{"formula": "TbFe6Sn4", "sg": "R-3m", "case": "double counting: fixed, bands: r2scan, kelvin: 600", "xc": "r2SCAN+DMFT at 600 K with a fixed double counting, paramagnetic, with an assumed rate for phonons", "resistivity at 600 K by DMFT [μΩ cm]": 192}
{"formula": "Co3Al3Si4", "sg": "Im-3m", "xc": "phonons alone in r2SCAN, at 300 K", "mean free path of electrons at 300 K in r2SCAN, with any correction for spin-orbit coupling [nm]": 7.5, "phonon-limited resistivity at 300 K [μΩ cm]": 30.43}
{"formula": "Tl2Hg5Te8 (thallium mercury telluride)", "sg": "I-4m2", "xc": "r2SCAN+rVV10", "volume [Å³ per atom]": 35}
{"formula": "SnO (tin oxide)", "sg": "P31c", "xc": "HSE06, on the structure from r2SCAN+rVV10", "electronic permittivity in HSE06": 7.07}
{"formula": "ordered In0.75Al0.25N", "sg": "I-42m", "case": "(112) surface plane", "xc": "r2SCAN+rVV10", "remark": "may be polar", "surface energy [J/m²]": 2.6}
{"formula": "Ag2SiTe2Se", "sg": "Cmc2_1", "xc": "HSEsol", "formation energy [eV per atom]": -0.2}
{"formula": "AgHg2AlTe4", "sg": "Pc", "case": "temperature: 300, bands: hse06, carriers: electrons, doping: 19", "xc": "AMSET without the carriers' screening of phonons (r2SCAN's bands fitted to HSE06's, with spin-orbit coupling)", "mobility of electrons at 300 K by AMSET [cm²/(V s)]": 591, "mobility of electrons at 300 K by AMSET along the second-best axis [cm²/(V s)]": 595, "share of polar phonons in the pure crystal's scattering of electrons at 300 K [%]": 98, "rate at which polar phonons scatter electrons in the pure crystal at 300 K [per ps]": 33.6, "mobility with 10¹⁹ electrons per cm³ at 300 K by AMSET [cm²/(V s)]": 362, "conductivity with 10¹⁹ electrons per cm³ at 300 K by AMSET [S/cm]": 580}
{"formula": "wurtzite BeTe", "sg": "P6_3mc", "observed": "BeTe (F-43m): smallest direct gap 4.2 eV", "xc": "r2SCAN meta-GGA", "theoretical least direct gap [eV]": 3.21}
{"formula": "DySi3O", "sg": "P-3m1", "xc": "r2SCAN+rVV10", "bulk modulus [GPa]": 110}
{"formula": "Cs2TiTe3 (cesium titanium telluride)", "sg": "Cmcm", "case": "(111) surface plane", "xc": "r2SCAN+rVV10", "surface energy [J/m²]": 0.2}
{"formula": "CuCdBeAlTe4", "sg": "I-4", "case": "temperature: 300", "xc": "r2SCAN+rVV10", "lattice thermal conductivity along c at 300 K by the Boltzmann equation in r2SCAN [W/(m K)]": 7.07}
{"formula": "SmBi", "sg": "Fm-3m", "observed": "formation enthalpy -215.9 kJ/mol (powder, 300 K, direct isoperibolic reaction calorimetry)", "xc": "r2SCAN meta-GGA", "formation energy [eV per atom]": -1.2}
{"formula": "TiSn2O4", "sg": "P42/mbc", "observed": "band gap 1.5 eV (powder, surface photovoltage spectroscopy)", "xc": "HSE06 hybrid DFT", "theoretical band gap [eV]": 2.0}
{"formula": "LaBiMgSiO6", "sg": "R3", "xc": "r2SCAN meta-GGA", "volume [Å³ per atom]": 11}
{"formula": "LaGaN2", "sg": "Pbca", "xc": "r2SCAN meta-GGA", "density [g/cm³]": 6.67, "cohesive energy [eV/atom]": 5.04}
{"formula": "CaTa2O6", "sg": "P-31m", "observed": "CaTa2O6 (Pnma): volume 12.41 Å³/atom (diffraction)", "xc": "r2SCANh", "volume [Å³ per atom]": 13}
{"formula": "MoO3", "sg": "Pmc21", "observed": "MoO3 (molybdite, Pnma): formation enthalpy -745.2 kJ/mol (298 K)", "xc": "r2SCAN+U", "formation energy [eV per atom]": -1.9}
{"formula": "BaZnSbP", "sg": "P4/nmm", "xc": "rev-vdW-DF2", "density [g/cm³]": 5.68, "energy above competing phases [meV/atom]": 37, "states at Fermi level [per eV per atom]": 0.13}
{"formula": "ScSbO4", "sg": "P2/c", "xc": "r2SCAN meta-GGA", "lattice thermal conductivity along a at 300 K by the Boltzmann equation in r2SCAN [W/(m K)]": 14.97, "lattice thermal conductivity along b at 300 K by the Boltzmann equation in r2SCAN [W/(m K)]": 14.57, "lattice thermal conductivity along c at 300 K by the Boltzmann equation in r2SCAN [W/(m K)]": 18.03, "free path beyond which half of the heat is carried at 300 K by the Boltzmann equation in r2SCAN [nm]": 58.8, "mean lattice thermal conductivity with one isotope of each element at 300 K by the Boltzmann equation in r2SCAN [W/(m K)]": 15.92, "share of the heat-carrying phonons' scattering that is by four-phonon collisions at 300 K by the Boltzmann equation in r2SCAN [%]": 2.0}
{"formula": "SrAl2Ge2", "sg": "P-3m1", "xc": "r2SCAN+rVV10", "formation energy [eV per atom]": -0.5}
{"formula": "ordered CuGa0.5Al0.5Te2", "sg": "I-4", "xc": "r2SCAN+rVV10", "formation energy [eV per atom]": -0.4}
{"formula": "KReO4", "sg": "I41/a", "xc": "HSE06 hybrid DFT", "theoretical band gap [eV]": 5.6}
{"formula": "LiBe2GaTe4 (lithium beryllium gallium telluride)", "sg": "I-42m", "xc": "r2SCAN meta-GGA", "shear modulus [GPa]": 26, "Young's modulus [GPa]": 65}
{"formula": "YSc2Zr2N5", "sg": "R-3m", "xc": "r2SCAN meta-GGA", "net magnetic moment [μB per atom]": 0.0}